First-principles data

Ca3Ta2O8 (I41/a) | r2SCAN meta-GGA | density 5.93 g/cm³ | energy above competing phases 25 meV/atom | cohesive energy 6.76 eV/atom
ZnIn2S4 (P21/m) | HSE06 hybrid DFT | theoretical least direct gap 2.49 eV; vs experimental value: ZnIn2S4 (hexagonal, P63mc): band gap 2.5 eV (powder, 300 K, UV-Vis diffuse reflectance)